First-principles data

Fr2CuAgS3O (Cm) by r²SCAN (remark: doubtful: the cell and its end members may not have kept one structure) → energy of mixing from Fr2CuAgO4 and Fr2CuAgS4 in the Amm2 structure 24.33 meV/atom
ZnLa2 (C2/c), using the MgLa2 cell parameters by optB88-vdW → density of states within about 0.2 eV of the Fermi level 1.227 states/eV per atom
B20 RuGe (P213), +2.25% biaxial strain in the (111) plane by GGA-PBEsol (remark: without LO-TO splitting) → top optical phonon 300 cm⁻¹
ZrMoN (P4/nmm), external pressure of 16 GPa by MACE-MPA-0 (machine-learned potential) → volume 13 Å³ per atom
Nb4AsP3 (Pmm2) by PET-MAD-S 1.6 (machine-learned potential) → bulk modulus 167 GPa
Li2O (Pnma), -1.2% biaxial strain in the (001) plane by r²SCAN → lattice constant a 4.994 Å, lattice constant b 3.053 Å, lattice constant c 5.846 Å, density 2.227 g/cm³, mean distance to the nearest neighbour 1.935 Å, shortest distance from Li to its first shell of neighbours 1.929 Å [measured: unstrained Li2O (Fm-3m): density 2 g/cm³ (293 K)]
CaSnN2 (P4/nmm) by DFT-LDA (remark: doubtful) → mean electronic relative permittivity 6.958, long-wavelength refractive index (mean over directions) 2.638
B3Al2P4As (R3m) by GGA-PBEsol → energy of formation -0.2 eV per atom
Pt2Cu2AsPS4 (Cm), external pressure of 8 GPa by HSE → calculated smallest direct gap 1.442 eV
Cs2TaF4 (Fmmm) by r²SCAN → density of states within about 0.4 eV of the Fermi level 0.767 states/eV per atom, highest zone-centre vibration of the computed cell 430.3 cm⁻¹
AuO2F6 (P-1), external pressure of 2 GPa by CHGNet 0.3.0+D3(BJ) (machine-learned potential) → volume 13 Å³ per atom [measured: AuO2F6 (P-1) at ambient pressure: volume 13.27 Å³/atom (diffraction)]
CsRbAu2O4 (Amm2), at 2 GPa by DD-r2SCANH → calculated smallest direct gap 5.194 eV